DFT results

double perovskite NiMnIn2O6; r²SCAN+U; net magnetic moment μ 0.50 Bohr magnetons per atom
cubic AgIrTe2 (Fd-3m, No. 227); DFT-r2SCAN; mean atomic volume 23.1 Å3/atom
YbHgSn (P63mc); DFT-r2SCAN; formation energy -0.58 eV per atom
rhombohedral Bi2SnTe4 (R-3m, No. 166); DFT-PBE; net magnetic moment μ 0.00 Bohr magnetons per atom
tetragonal RbMn4AsS3 (I4mm, No. 107); DFT-HSE06; calculated Eg^dir 0.92 eV
tetragonal La4Ag6O4Se5 (I4/mmm, No. 139); DFT-PBE; formation energy -1.68 eV per atom
tetragonal HfVGe (I4/mmm, No. 139); DFT-PBE; formation energy -0.60 eV per atom
cubic KOsCl6 (F-43m, No. 216); DFT-HSE06; calculated band gap Eg 2.03 eV
trigonal TlPd2Se3 (P-3m1, No. 164); DFT-r2SCAN; mean atomic volume 23.6 Å3/atom
CaZn2N2 (P-3m1); r²SCAN+rVV10; crystal density 5.44 g/cm3; ΔE vs. competing phases -108 meV per atom; cohesive energy 3.63 eV per atom
cubic LuAlO3 (LuAP) (Ia-3, No. 206); DFT-HSE06; calculated band gap Eg 6.23 eV
hexagonal TlS (thallium monosulfide) (P63/mmc, No. 194); r²SCAN+rVV10; crystal density 7.09 g/cm3; ΔE vs. competing phases 59 meV per atom; cohesive energy 2.99 eV per atom [experimental value: TlS (tetragonal, I4/mcm): density = 7.62 g/cm³]
orthorhombic Sr2CoO3Cl (Pmmn, No. 59); r²SCAN+rVV10; largest atomic magnetic moment 2.68 μ_B; spontaneous magnetization 0.00 T [experimental value: Sr2CoO3Cl (P4/nmm): ordered moment = 2.82 μB (for Co, 3 K, neutron powder diffraction)]
hexagonal Ba2RuO3(BO3) (P63mc, No. 186); DFT-r2SCAN; formation energy -2.36 eV per atom
C49-titanium disilicide; DFT-r2SCAN; mean atomic volume 14.2 Å3/atom [experimental value: TiSi2 (Fddd): volume = 14.14 Å³/atom (diffraction)]
CeAsTe (Pnma); DFT-PBE; crystal density 6.89 g/cm3; ΔE vs. competing phases 36 meV per atom; cohesive energy 4.41 eV per atom; density of states at the Fermi energy 1.75 per eV per atom